Calculations on hexagonal ordered Ta₀.₇₅Nb₀.₂₅C (P6̄m2, hexagonal) with PBE yield a formation energy of -0.5 eV atom⁻¹.
With r2SCAN, we obtain for orthorhombic SnWO₅ (Pmn2₁, orthorhombic) (under 9 GPa pressure) a cell volume per atom of 13 Å³/atom.
Calculations on tetragonal BaSnO₂S (P4mm, tetragonal) with revPBE (remark: doubtful) yield an electronic DOS in a window of about ±0.2 eV centered on the Fermi energy of 0.042 states/eV per atom.
Calculations on monoclinic YSc₇N₈ (P2/m, monoclinic) (biaxially strained by -3% in the (001) plane) with PET-OMat-S (machine-learned potential) yield an E_strain of 31.32 meV atom⁻¹ and a direction-averaged in-plane stress σ_ip (positive for tension) of -14.65 GPa.
Calculations on HfZr3N4 (C2/m) with r2SCAN yield a lattice constant a of 10.72 Å, a lattice parameter b of 3.228 Å, a c lattice constant of 5.599 Å, a mass per unit volume of 8.844 g/cc, a mean NN distance of 2.257 Å and a conventional unit-cell parameter β of 100.0 deg.
As measured, AlSb (F-43m) has a volume of 28.86 Å³/atom (diffraction). Calculations on AlSb with revTPSS yield a cell volume per atom of 30 Å³/atom.
Calculations on antiperovskite Sr₃SnO (ε_[110] = -3%, uniaxial) with PET-MAD-S 1.6 (machine-learned potential) yield a lowest q = 0 optical phonon frequency ν_opt (minus sign if imaginary) of 86.50 1/cm.
Calculations on orthorhombic Ti₂W₃ (Fmmm, orthorhombic) with EAM (force field) yield a cell volume per atom of 17 Å³/atom.
With PBEsol, we obtain for tetragonal ordered In₀.₅Al₀.₅P (P4̄m2, tetragonal) (ε_[001] = -2%, uniaxial) (remark: without LO-TO splitting) a highest-frequency Γ mode without LO–TO splitting of 417 1/cm.
Calculations on trigonal ordered HfS₀.₅Se₁.₅ (P3m1, trigonal) (biaxially strained by +1% in the (0001) plane) with r2SCAN+rVV10 yield an E_strain of 2.221 meV atom⁻¹ and a direction-averaged in-plane stress σ_ip (positive for tension) of 1.511 GPa.
With HSE06, we obtain for tetragonal NaZnP (P4/nmm, tetragonal) a computed minimum direct energy gap of 1.812 eV.
Calculations on β-BiI (C2/m, monoclinic) (ε_[100] = +2%, uniaxial) with PET-OMat-S+D3(BJ) (machine-learned potential) yield an E_strain of 0.632 meV atom⁻¹ and a uniaxial normal stress (compression negative) of 0.248 GPa.
With PBEsol, we obtain for Au2MnSnS4 (I-42m) a cell volume per atom of 22 Å³/atom.
With PBEsol, we obtain for triclinic CdHg₅Te₆ (P1, triclinic) a formation energy of -0.1 eV atom⁻¹.
With PBE, we obtain for rhombohedral ordered Ti₀.₅Zr₀.₅C (R3̄m, rhombohedral) an electronic DOS in a window of about ±0.2 eV centered on the Fermi energy of 0.155 states/eV per atom, a mean Fermi velocity ⟨v_F⟩ of 5.491 10⁵ m/s, a direction-averaged ω_p of 3.389 eV, an intraband plasma frequency ω_p (E ∥ ab) of 3.304 eV, a ħω_p,c of 3.552 eV and a direction-averaged resistivity scaling figure of merit (ρ_0λ) of 26.61 10⁻¹⁶ Ω m².
With MACE-MPA-0 (machine-learned potential), we obtain for tetragonal MnPdPt₂ (P4mm, tetragonal) a K_0 of 189 GPa.
With PBEsol, we obtain for rhombohedral BiAlPAs (R3m, rhombohedral) (remark: doubtful: it includes the strain energy of another functional's geometry) a formation energy of 0.0 eV atom⁻¹.
Calculations on rock-salt CsBr (Fm3̄m, cubic) (ε_biax = -4.5% in the (001) plane, all other strains zero) with r2SCAN yield a lowest q = 0 optical phonon frequency ν_opt (minus sign if imaginary) of 68.26 1/cm.
Calculations on a sheet of VMoSeTe3 (+1.2% biaxial strain in its plane) with PBEsol (remark: doubtful) yield a vacuum work function of 5.1 eV.
With LDA, we obtain for tetragonal LaSi₂NbO₈ (I4̄m2, tetragonal) a computed energy band gap of 2.2 eV.
Calculations on Pb2CdSn3Te6 (P4/mmm) (+1% uniaxial strain along [110], other dimensions held) with MACE-MPA-0 (machine-learned potential) yield an E_strain of 0.873 meV atom⁻¹ and a uniaxial normal stress (compression negative) of 0.829 GPa.
With PBE+U, we obtain for orthorhombic MgMnFeO₄ (Pmn2₁, orthorhombic) a cell volume per atom of 11 Å³/atom.
Calculations on monoclinic ordered WGe₀.₇₅Si₁.₂₅ (Cm, monoclinic) with revPBE yield a computed energy band gap of 0.0 eV.
With PBEsol, we obtain for MnFePt6 (Fm-3m) a net spin moment of 1.1 Bohr magnetons per atom.